First-principles data

- Ga2AlAs3 [I-4m2]: PBEsol (remark: without LO-TO splitting) highest zone-center phonon frequency 373 cm⁻¹
- monoclinic ZnWO4, [001] axis strained uniaxially by +1.2%: PBEsol calculated smallest direct gap 2.882 eV
- monoclinic In3TeS2 [No. 12]: PET-OMAD-S+D3(BJ) (machine-learned potential) formation energy -0.45 eV per atom
- half-Heusler LaPdBi: B3LYP calculated band gap 0.96 eV [expt.: band gap = 0.05 eV (polycrystal, thermal activation of resistivity above room temperature)]